compound; symmetry; case; theory; remark; result; experimental value
rhombohedral ZnSnO3; R32; +2% (0001) biaxial strain, out-of-plane dimension fixed; HSE06@PBE; -; theoretical bandgap 2.75 eV; ZnSnO3 (phase not stated): band gap = 3.5 eV (1e+20 carriers per cm³)
trigonal TaSi2C3; P3m1; -0.8% equibiaxial strain in (0001); r2SCAN; -; V/N 11.5 Å³/atom; -
hexagonal Ga2Se3; P6_122; -; PBEsol; -; hole conductivity effective mass (directional harmonic mean) 0.541 m_e; -
trigonal WSSe; P-3m1; -0.75% uniaxial deformation along [11-20]; PBE+D3(BJ); -; "lattice parameter a 3.213 Å; lattice parameter c 12.48 Å; mass density 8.812 g/cm³; ⟨d_NN⟩ 2.449 Å; minimum distance from S to its nearest neighbors 2.409 Å; distance from sulfur to the furthest atom in its first coordination sphere 2.414 Å"; -
orthorhombic HfGeSn2O8; Pmm2; -; r²SCAN+rVV10; -; V/N 10.9 Å³/atom; -
tetragonal LuYAl2O6; P4/mmm; -; r2SCAN; doubtful: it includes the strain energy of another functional's geometry; E_f -3.46 eV/atom; -
rhombohedral Cd2AsCl; R3m; -; SevenNet-l3i5+D3(BJ) (machine-learned potential); without LO-TO splitting; ω_max(Γ) 217 cm-1; -
PbGe7; P3m1; -; PET-OMAD-S (machine-learned potential); without LO-TO splitting; ω_max(Γ) 266 cm-1; -
monoclinic SnWO5; Pm; -; GW (G0W0 from PBE); -; theoretical bandgap 1.55 eV; -
orthorhombic Cs4InVP4; I222; -; MACE-MPA-0 (machine-learned potential); -; V/N 35.2 Å³/atom; -
wurtzite CdSe; -; +0.8% equibiaxial strain in (11-20); PBE; -; theoretical bandgap 0.48 eV; unstrained CdSe (P63mc): band gap = 1.7 eV (bulk)
ZnTe; F-43m; +1.2% biaxial strain in the (001) plane; PBE; -; "hole conductivity effective mass (directional harmonic mean) 0.170 m_e; strain energy E_s 1.456 meV/atom; avg. in-plane stress (+ = tension) 0.702 GPa"; unstrained ZnTe (zincblende, F-43m): hole mass = 0.65 m_e (300 K)
rhombohedral ZnMnSeTe; R-3m; -; LDA; -; "mass density 7.152 g/cm³; ⟨d_NN⟩ 2.600 Å; lattice parameter a 3.657 Å; lattice parameter c 39.32 Å; avg. NN distance at the Zn site (6 neighbors) 2.742 Å"; -
orthorhombic Hf3Ni2Si3; Cmcm; -; optB88-vdW; -; average DOS within approximately ±0.4 eV of the Fermi level 0.473 states/eV per atom; -
orthorhombic ordered Hf0.5Zr0.5O2; Pban; +2% (100) biaxial strain, out-of-plane dimension fixed; PET-OMAD-S (machine-learned potential); -; "strain energy E_s 11.45 meV/atom; avg. in-plane stress (+ = tension) 7.936 GPa"; -
Fe3Co2Ni7; Amm2; +2% uniaxial strain along [001]; PBEsol; -; net magnetic moment μ 1.30 Bohr magnetons per atom; -
monoclinic Zr2NbCN2; Pm; -; PBEsol; -; "mass density 6.975 g/cm³; ⟨d_NN⟩ 2.177 Å; lattice parameter a 5.244 Å; unit-cell edge length b 2.993 Å; lattice parameter c 5.406 Å; interaxial angle β in the conventional cell 117.7 °"; -
trigonal ordered Ga0.5Al0.5Sb; P3m1; -; WC; -; E_f -0.12 eV/atom; -
alpha-SnO; -; +1% equibiaxial strain in (001); r²SCAN+D3(BJ); -; theoretical bandgap 0.24 eV; unstrained SnO (P4/nmm): band gap = 0.7 eV
trigonal ordered Cd0.25Zn0.75O; P3m1; -; HSE03; -; theoretical bandgap 1.45 eV; Cd0.25Zn0.75O (alloy, P63mc): band gap = 2.46 eV (film, near-band-edge luminescence)
ScGaN2; P3m1; +3.6% shear strain between [11-20] and [0001]; B3LYP; -; theoretical bandgap 4.03 eV; -
InSe; -; free-standing 2D crystal; PET-OMat-S (machine-learned potential); -; average in-plane Young's modulus of the sheet 42.68 N/m; -
Li2GaVO4; C2/m; on the lattice of Li2GaAlO4; LDA; -; net magnetic moment μ 0.25 Bohr magnetons per atom; -
cubic ordered Mg0.75Zn0.25Se; Pm-3m; -; PBEsol+D3(BJ); -; "longitudinal wave speed c_L in a polycrystal 5.271 km s⁻¹; shear sound speed (polycrystalline) 3.100 km s⁻¹; Θ_D (elastic) 383.6 K"; -